First-principles data

PET-MAD-S 1.6 (machine-learned potential) run on orthorhombic InSc2N3 (Immm) finished: mean atomic volume = 11.8 Å³ per atom
r2SCAN run on cubic BiPtGd (F-43m) finished: maximum site-projected spin moment = 7.039 Bohr magnetons; vs observed: ordered moment 7.6 μB (half-Heusler (MgAgAs type), for Gd, 0 K, neutron powder diffraction)
PBEsol run on tetragonal HfSi4C5(100) surface (I-4), slab thickness = 14.1 Å finished: E_vac − E_VBM = 5.09 eV
PBEsol run on tetragonal WGeSi(110) surface (I4mm), slab thickness = 11.6 Å (remark: doubtful: it includes the strain energy of another functional's geometry) finished: surface energy γ = 2.26 J/m2